In2Ga3N5 in R3m by r²SCAN0 => calculated largest eigenvalue gap in the neighborhood of the Fermi level 2.139 eV, calculated energy gap between occupied and unoccupied states 2.139 eV [experiment: In2Ga3N5 (alloy, P63mc): band gap = 2.05 eV (film, optical transmission)]
zinc-blende InP by revTPSS => calculated largest eigenvalue gap in the neighborhood of the Fermi level 0.587 eV, calculated energy gap between occupied and unoccupied states 0.587 eV [experiment: band gap = 1.29 eV (zincblende, 300 K)]
cubic Gd2O3, substitutional Y impurity at the Gd site (site 2 of 2), 1-in-16 replacement by r²SCAN => calculated largest eigenvalue gap in the neighborhood of the Fermi level 3.847 eV, calculated energy gap between occupied and unoccupied states 3.847 eV [experiment: undoped Gd2O3 (Ia-3): band gap = 5.2 eV]
WMoTe4 in P-6m2, #187 by HSE06 => calculated largest eigenvalue gap in the neighborhood of the Fermi level 1.208 eV, calculated energy gap between occupied and unoccupied states 1.208 eV
NbN in I41md, Ti substituting for Nb, 1 in 18 by LAK => calculated largest eigenvalue gap in the neighborhood of the Fermi level 0.638 eV, calculated energy gap between occupied and unoccupied states 0.000 eV [experiment: undoped NbN (δ, cubic, Fm-3m): band gap = 0 eV (a metal, no gap)]
GaAlN2 in Cm, Cd substituting for Al (site 2 of 3), 1 in 9 by WC (remark: doubtful: a missing or small moment may come from starting with too little spin, or none) => calculated largest eigenvalue gap in the neighborhood of the Fermi level 2.538 eV
InAlSb2 in P3m1, #156 by mBJ => calculated largest eigenvalue gap in the neighborhood of the Fermi level 0.983 eV, calculated energy gap between occupied and unoccupied states 0.983 eV
akimotoite (MgSiO3) in R-3, #148, neutral H interstitial, supercell size: 40 atoms by LDA => calculated largest eigenvalue gap in the neighborhood of the Fermi level 5.626 eV, calculated energy gap between occupied and unoccupied states 0.000 eV [experiment: undoped MgSiO3 (enstatite, Pbca): band gap = 8.8 eV (300 K, normal-incidence specular reflectance)]
CdZnTe2 in P3m1, In substituting for Cd (site 3 of 3), 1 in 9 by LDA => calculated largest eigenvalue gap in the neighborhood of the Fermi level 0.430 eV, calculated energy gap between occupied and unoccupied states 0.000 eV
ScCu2InO4 in P-3m1, #164 by HSEsol => calculated largest eigenvalue gap in the neighborhood of the Fermi level 2.055 eV, calculated energy gap between occupied and unoccupied states 2.055 eV
Ge4SSe3, ultrathin sheet by HSE03 => calculated largest eigenvalue gap in the neighborhood of the Fermi level 1.316 eV, calculated energy gap between occupied and unoccupied states 1.316 eV
ilmenite-type ZnGeO3 in R-3 by TASK => calculated largest eigenvalue gap in the neighborhood of the Fermi level 3.661 eV, calculated energy gap between occupied and unoccupied states 3.661 eV